Simulation summary

Formula & Space group & Case & Method & Remark & Result & observed \\
\hline
monoclinic HPbSeCl & C2/m & (001) biaxial strain, ε = +3% & rVV10 & - & average volume per atom 25 Å³/atom & - \\
monoclinic AgPO$_{3}$ & C2/m & - & DFT (PBEsol) & - & average volume per atom 11 Å³/atom & AgPO3 (P21/c): volume 13.24 Å³/atom (293 K, diffraction) \\
tetragonal La$_{2}$PtSe & P4/mmm & - & DFT (PBEsol) & - & Debye temperature from elastic constants 199.2 K & - \\
tetragonal Zr$_{2}$VC$_{3}$ & P4/mmm & - & DFT (PBEsol) & - & bulk modulus 249 GPa & - \\
MgAg2SnTe4 & I-4 & - & hybrid DFT (HSE06) & doubtful: it includes the strain energy of another functional's geometry & ΔE$_{f}$ -0.4 eV per atom & - \\
gray As & R-3m & - & r²SCAN+D3(BJ) & - & density of electronic states g(E) within roughly 0.2 eV on either side of the Fermi level 0.067 states/eV per atom & - \\
trigonal CdZnS$_{2}$ & P3m1 & - & DFT (r2SCAN) & - & average volume per atom 22 Å³/atom & - \\
orthorhombic Ba$_{4}$ZrSnO$_{8}$ & Cmmm & - & DFT (PBEsol) & - & bulk modulus 115 GPa & - \\
tetragonal CsK$_{2}$AsO$_{4}$ & I$\bar{4}$2m & at 2.5 GPa & r²SCAN+D4 & - & ε$_{s}$ 8 & - \\
MnPd2PtO6 & Cmmm & +0.75% biaxial strain in the (001) plane & MACE-MPA-0 (machine-learned potential) & without LO-TO splitting & ω$_{max}$(Γ) 609 cm-1 & - \\
HgZn2SeTe2 & Imm2 & - & ωB97X & - & calculated energy band gap 5.2 eV & - \\
Ba2LaAgF8 & I4/mmm & - & DFT (PBEsol) & - & ε$_{s}$ 11 & - \\
monoclinic Ba$_{2}$SmZrO$_{6}$ & C2/m & - & hybrid DFT (HSE06) & doubtful & directionally averaged hole effective mass (harmonic mean) 5.871 m₀ & - \\
rhombohedral AuRhS$_{2}$ & R$\bar{3}$m & - & HISS & - & electron effective mass 0.39 m₀ & - \\
monoclinic Ca$_{2}$PbCl$_{6}$ & C2/m & - & hybrid DFT (HSE06) & - & calculated energy band gap 4.8 eV & - \\
In2Te5 & C2/m & - & HSE06+D3(BJ) & - & electron effective mass 0.26 m₀ & - \\
monoclinic AlGaS$_{2}$F$_{2}$ & Pm & - & PET-MAD-S 1.6+D3(BJ) (machine-learned potential) & - & max. Γ phonon freq. (computed cell) 821.3 cm-1; enthalpy of mixing ΔH$_{mix}$ from the P3m1 end members GaSF and AlSF -1.477 meV per atom & - \\
monoclinic RuP$_{4}$ & P2$_{1}$/c & in the CdP$_{4}$ lattice & DFT (PBEsol) & - & calculated minimum direct band gap 0.600 eV & unstrained RuP4 (r, CdP4 type, P21/c): band gap 0.38 eV (powder, 300 to 500 K, thermal gap, twice the resistivity activation energy, resistivity vs temperature) \\
Sr4CaO5 & I4/m & - & SevenNet-l3i5 (machine-learned potential) & - & average volume per atom 17 Å³/atom & - \\
orthorhombic B$_{4}$P$_{2}$AsSb & Pmm2 & - & DFT (PBEsol) & - & average volume per atom 13 Å³/atom & - \\
rhombohedral Si$_{5}$C$_{3}$ & R3m & - & Tersoff (force field) & - & frequency of the lowest Γ-point optical mode (negative values denote imaginary frequencies) 129.9 cm-1 & - \\
tetragonal Pb$_{4}$SSe$_{2}$Te & P4/mmm & +1% biaxial strain parallel to (001), zero out-of-plane strain & DFT (LDA) & - & calculated energy band gap 0.0 eV & - \\
monoclinic NbAs$_{2}$ & C2/m & (100) biaxial strain, ε = +3% & DFT (PBEsol) & - & frequency of the lowest Γ-point optical mode (negative values denote imaginary frequencies) 121.1 cm-1 & - \\
monoclinic Ba$_{2}$SrCaSe$_{4}$ & P2/m & - & TASK & - & directionally averaged hole effective mass (harmonic mean) 0.651 m₀ & - \\
rhombohedral Ca$_{2}$Zn$_{3}$O$_{5}$ & R$\bar{3}$m & - & vdW-DF2 & doubtful: it includes the strain energy of another functional's geometry & ΔE$_{f}$ -2.2 eV per atom & - \\
MgSnN2 & I-42d & +1% uniaxial strain along [100] & DSH & - & calculated minimum direct band gap 2.426 eV & unstrained MgSnN2 (alloy, Fm-3m): band gap 2.3 eV \\
Cu3Au-type PdCu$_{3}$ & - & - & DFT (r2SCAN) & - & frequency of the lowest Γ-point optical mode (negative values denote imaginary frequencies) 147.6 cm-1 & - \\
monoclinic AgCdInS$_{3}$ & Cm & - & DFT (r2SCAN) & - & lattice parameter a 13.70 Å; lattice parameter b 4.097 Å; lattice parameter c 5.901 Å; calculated density 4.790 g/cm³; mean nearest-neighbor separation 2.484 Å; interaxial angle β in the conventional cell 115.4 deg & - \\
orthorhombic Rb$_{2}$AuCl & Cmcm & +2.4% [010] uniaxial strain & hybrid DFT (HSE06) & - & calculated minimum direct band gap 0.713 eV; energy difference ΔE with respect to the unstrained lattice 1.315 meV per atom; axial stress under uniaxial loading (tensile positive) 0.441 GPa & - \\
Hg2Cd2SeTe3 & Fmm2 & - & PBEsol+D3(BJ) & - & calculated energy band gap 0.0 eV & - \\
tetragonal FeRh$_{3}$AlGa & I4/mmm & - & DFT (LDA) & - & density of electronic states g(E) within roughly 0.4 eV on either side of the Fermi level 0.569 states/eV per atom; near-E$_{F}$ spin polarization -48.10 %; maximum local spin moment 2.992 μB & - \\
monoclinic Au$_{3}$In$_{2}$GaO$_{6}$ & C2/m & - & DFT (PBEsol) & - & Debye temperature from elastic constants 287.2 K & - \\